Calculated properties

Formula & Space group & System & Functional & Remark & Result & measured \\
\hline
VFe$_2$Ni$_3$ & P4/mmm, No. 123 & - & DFT (PBEsol) & - & density of states within about 0.2 eV of the Fermi level 0.765 states/eV per atom; spin polarisation near the Fermi level -6.75 %; largest spin moment on one atom 2.460 μB & - \\
Ba3Ag3AuIn2 & Cm & -0.5% biaxial strain in the (100) plane & MVS & - & density of states within about 0.2 eV of the Fermi level 0.666 states/eV per atom & - \\
AgCNO & Pnnm & - & DD-r²SCANH & - & onset of strong absorption (10 per μm) 6.908 eV; reflectance at 589 nm 6.895 %; refractive index at 589 nm 1.712; extinction coefficient at 589 nm 0.000; refractive index at 193 nm 2.058; extinction coefficient at 193 nm 0.054 & - \\
ScZrTaO6 & P-31c & - & SevenNet-0 (machine-learned potential) & - & formation energy -3.19 eV/atom & - \\
Cd$_4$IrAuIn$_2$ & P$\bar{6}$m2, No. 187 & - & DFT (PBEsol) & - & computed band gap 0.00 eV & - \\
V$_6$NiSi & Pm$\bar{3}$, No. 200 & - & DFT (PBEsol) & - & magnetic moment 0.13 μB/atom & - \\
PtNiCuAl & Pmmm, No. 47 & - & HSE06 hybrid DFT & - & computed band gap 0.00 eV & - \\
MgCd$_3$S$_2$Se$_2$ & R3m, No. 160 & - & rMGGAC & - & computed band gap 1.24 eV & - \\
Mn$_2$Ag$_3$ & I4/mmm, No. 139 & - & MACE-MPA-0 (machine-learned potential) & not the ground state & formation energy 0.22 eV/atom & - \\
CaCuTe$_2$ & P4/mmm, No. 123 & keeping the CaAgTe$_2$ lattice & r2SCAN meta-GGA & - & reflectance at 589 nm 20.96 %; refractive index at 589 nm 2.334; extinction coefficient at 589 nm 0.835; refractive index at 193 nm 1.735; extinction coefficient at 193 nm 1.944 & - \\
CrBiO$_3$ & Pm$\bar{3}$m, No. 221 & - & PET-OMat-S (machine-learned potential) & - & volume 11.9 Å³/atom & CrBiO3 (C2/c): volume = 11.77 Å³/atom (80 K, diffraction) \\
2H-NbS2 & P63/mmc & +1.5% biaxial strain in the (0001) plane & DFT-LDA & - & density of states within about 0.2 eV of the Fermi level 0.967 states/eV per atom & - \\
TiWAl$_{10}$ & P312, No. 149 & - & DFT (PBEsol) & - & transverse speed of sound in a polycrystal 3.960 km/s; elastic Debye temperature 524.3 K & - \\
Cd$_2$HgZnSe$_4$ & Pm, No. 6 & - & Stillinger-Weber (force field) & - & bulk modulus 57 GPa & - \\
Sc$_4$NbP$_5$ & Immm, No. 71 & - & HSE06 hybrid DFT & - & computed band gap 0.00 eV & - \\
ordered In$_{0.6}$Al$_{0.4}$P & R3m, No. 160 & - & r²SCAN-L & - & median energy of the optical transitions 4.505 eV & - \\
Be$_2$BO$_3$H & R$\bar{3}$c, No. 167 & +3% isotropic strain within the (0001) plane & PET-OMat-S+D3(BJ) (machine-learned potential) & - & volume 9.9 Å³/atom & - \\
ordered WSe$_{0.25}$Te$_{1.75}$ & Pm, No. 6 & +0.8% uniaxial deformation along [100] & DFT-LDA & - & hole mass (harmonic mean over directions) 1.238 m_e & - \\
BaPb$_2$Te$_3$ & P$\bar{3}$m1, No. 164 & - & N12-SX & - & computed smallest direct gap 1.827 eV & - \\
Ba$_2$Mo$_2$CO$_5$ & P4/mmm, No. 123 & - & DFT (PBEsol) & - & volume 13.1 Å³/atom & - \\
SnPb3O6 & R3 & - & DFT-LDA & - & hole mass (harmonic mean over directions) 1.150 m_e & - \\
NaAgTlAlS$_4$ & I$\bar{4}$, No. 82 & - & HSE06 hybrid DFT & - & computed band gap 2.22 eV & - \\
TiW & P4/mmm, No. 123 & - & r²SCAN+rVV10 & - & density of states within about 0.4 eV of the Fermi level 1.472 states/eV per atom & - \\
Na2S3U & C2/m & - & MACE-MPA-0+D3(BJ) (machine-learned potential) & without LO-TO splitting & highest zone-center phonon 273 cm-1 & - \\